Ba2SbVO6 in Pm by r2SCAN meta-GGA (remark: doubtful: it includes the strain energy of another functional's geometry) -> formation energy -2.46 eV atom⁻¹
Sn2TeSSe2 in P2/m, 2D slab, 1L by PBE+D3(BJ) -> formation energy -0.21 eV atom⁻¹
Ge3C2 in Cm by DFT (PBEsol) (remark: doubtful: it includes the strain energy of another functional's geometry) -> formation energy 0.77 eV atom⁻¹
HfTiN in Cmmm by DFT (PBEsol) -> formation energy -1.43 eV atom⁻¹
W3Mo in Cmmm by MACE-MPA-0 (machine-learned potential) -> formation energy 0.00 eV atom⁻¹
chromium phosphide in P6_3/mmc by SevenNet-l3i5 (machine-learned potential) (remark: doubtful: it relaxed to a cell whose proportions differ from the given one's by over 8%) -> formation energy -0.51 eV atom⁻¹; vs expt.: CrP (Pnma): formation enthalpy -124.2 kJ/mol (298.15 K, chemical vapour transport equilibria)
Y2Al3SnSi in Cm by r2SCAN meta-GGA (remark: doubtful: it includes the strain energy of another functional's geometry) -> formation energy -0.48 eV atom⁻¹
Pd4Si3Ge in R3 by revPBE (remark: doubtful: it includes the strain energy of another functional's geometry) -> formation energy -0.34 eV atom⁻¹
TaNb3O10 in Pm by r2SCAN meta-GGA -> formation energy -2.84 eV atom⁻¹
CaMoO4 in I41/amd by TPSS -> formation energy -2.50 eV atom⁻¹; vs expt.: CaMoO4 (tetragonal, I41/a): formation enthalpy -1546 kJ/mol (298 K)
Sr2HfSnO6 in Pmna by DFT (PBE) (remark: doubtful: it includes the strain energy of another functional's geometry) -> formation energy -2.76 eV atom⁻¹
Ge5Si9 in Imm2 by SevenNet-l3i5 (machine-learned potential) -> formation energy 0.01 eV atom⁻¹
TaWO4 in P-421m by DFT (PBEsol) -> formation energy -2.33 eV atom⁻¹
Sn2Ge3Si3 in R3m by DFT-LDA -> formation energy 0.10 eV atom⁻¹
MgZn3O4 in Cm by DFT (PBE) -> formation energy -1.72 eV atom⁻¹
VReS4, 2D slab by DFT (PBE) -> formation energy -0.80 eV atom⁻¹